HfTaNb [P3m1] was studied in GGA-PBEsol, where its Debye temperature from elastic constants equals 239.6 K. In experiments on HfTaNb (alloy, Im-3m), the Debye temperature is 189 K (calorimetric, relaxation calorimetry).
ordered CdBe2S1.5Se1.5 [P3m1] was studied in GGA-PBEsol, where its Debye temperature from elastic constants equals 351.9 K.
Within r²SCAN, M'-LuTaO4 is found to have a Debye temperature from elastic constants of 405.5 K.
Within PET-MAD-S 1.6 (machine-learned potential), GaAl4P2As3 [Imm2] is found to have a Debye temperature from elastic constants of 412.1 K.
BaCoSiO6 [P312] was studied in HSE (remark: not the ground state), where its Debye temperature from elastic constants equals 426.6 K.
KNaLi2Be4Sb2P2 [Cm] was studied in GGA-PBEsol, where its Debye temperature from elastic constants equals 362.0 K.
Within GGA-PBEsol, VNi5 [C2/m] is found to have a Debye temperature from elastic constants of 519.7 K.
TaVMn [Imma] was studied in HSE, where its Debye temperature from elastic constants equals 429.0 K.
Within GGA-PBEsol, Sc5Al3N8 [R-3m] is found to have a Debye temperature from elastic constants of 923.5 K.
ordered Mg1.75Zn0.25Ge [P-43m] was studied in PET-OMAD-S (machine-learned potential), where its Debye temperature from elastic constants equals 365.2 K.
Within GGA-PBEsol, W2RuN [P-6m2] is found to have a Debye temperature from elastic constants of 465.7 K.
CsRbSn2O3 [R-3m] was studied in GGA-PBEsol, where its Debye temperature from elastic constants equals 226.6 K.
Ti2MoGa2 [C2/m] was studied in HSE (remark: doubtful: it relaxed to a cell whose proportions differ from the given one's by over 8%), where its Debye temperature from elastic constants equals 418.8 K.
Within HSE, YAuP [P-6m2] is found to have a Debye temperature from elastic constants of 281.6 K.
CsCa2TaO5 [Immm] was studied in GGA-PBEsol, where its Debye temperature from elastic constants equals 429.6 K.
Mg2HgO3 [Cmcm] was studied in GGA-PBEsol, where its Debye temperature from elastic constants equals 406.0 K.
Within GGA-PBEsol, KAuO [I4/mmm] is found to have a Debye temperature from elastic constants of 182.9 K.
Zn3SeTe2 [P63mc] was studied in SOGGA, where its Debye temperature from elastic constants equals 231.6 K.
ordered Sr0.5Ca0.5O [R-3m] was studied in vdW-DF-C09, where its Debye temperature from elastic constants equals 545.7 K.
Within GGA-PBEsol, Ba2CaBi2 [P-3m1] is found to have a Debye temperature from elastic constants of 121.1 K.
Within GGA-PBEsol, TiSiC2 [P-4m2] is found to have a Debye temperature from elastic constants of 592.8 K.
ordered Ta0.75Nb0.25W0.5Mo0.5 [Pmm2] was studied in GGA-PBEsol, where its Debye temperature from elastic constants equals 312.4 K.
ordered In0.2Al0.8N [Imm2] was studied in PET-OMAD-S (machine-learned potential), where its Debye temperature from elastic constants equals 695.3 K.
Y2MgAl [P4/mmm] was studied in HSE12s, where its Debye temperature from elastic constants equals 351.7 K.
Within GGA-PBEsol, Cu2HgSiS4 [I-42m] is found to have a Debye temperature from elastic constants of 299.0 K.
ordered Sc0.25Ga0.25Al0.5N [Pmm2] was studied in GGA-PBEsol, where its Debye temperature from elastic constants equals 650.1 K.
Within PET-OMAD-S (machine-learned potential), Al3P2As [C222] is found to have a Debye temperature from elastic constants of 449.8 K.
Within GGA-PBEsol, Rb2Mg3SiAs4 [C222] is found to have a Debye temperature from elastic constants of 231.9 K.
MgHg2BeTe4 [P-4m2] was studied in GGA-PBEsol, where its Debye temperature from elastic constants equals 167.5 K.
Within GGA-PBEsol, Ag2Ge4Sb5As [Cm] is found to have a Debye temperature from elastic constants of 199.8 K.
Within GGA-PBEsol, ordered Ba2AsCl0.5Br0.5 [P2/m] is found to have a Debye temperature from elastic constants of 183.9 K.
YAuAl2 [Cmcm] was studied in GGA-PBEsol, where its Debye temperature from elastic constants equals 357.8 K.